Al2PtRu2Ti (Cmmm)
functional: HSE06
heat of formation: -1.11 eV/atom

MgBa3O (Pm-3m), -2% biaxial strain in the (001) plane
functional: PBEsol
remark: without LO-TO splitting
highest phonon wavenumber at q = 0 (without LO–TO splitting): 147 cm⁻¹

ScAlN2 (R3m), at 6 GPa
functional: PET-OMAD-S (machine-learned potential)
V/N: 11.9 Å³ per atom

InCu2 (Cmcm), +1% biaxial strain in the (001) plane
functional: PBEsol+D3(BJ)
V/N: 14.1 Å³ per atom

KAsS2 (P-3m1)
functional: LDA
me*: 0.20 m0

Ni3SbSn2 (P6/mmm)
functional: N12
V/N: 16.7 Å³ per atom

In2Ag3Au (Amm2)
functional: N12
V/N: 18.7 Å³ per atom

Cu4Mg2SiGeS8 (Pm)
functional: BEEF-vdW
me*: 0.30 m0

CaYIr4 (F-43m)
functional: r2SCAN+SOC
heat of formation: -0.72 eV/atom

1T-palladium ditelluride
functional: TM
V/N: 24.0 Å³ per atom
expt.: volume 23.90 Å³/atom (113 K, diffraction)

K6O2Se (P-31m)
functional: SevenNet-l3i5 (machine-learned potential)
elastic stiffness constant C44: 10.01 GPa
polycrystalline Poisson's ratio ν (Hill average): 0.315
polycrystalline longitudinal sound velocity: 4.332 km/s
vt (polycrystal): 2.253 km/s
Debye temperature (elastic): 237.2 K

Pd3Zr2Si (R-3m)
functional: N12
near-Fermi-level density of states (DOS, window half-width ≈ 0.2 eV): 1.441 states/eV per atom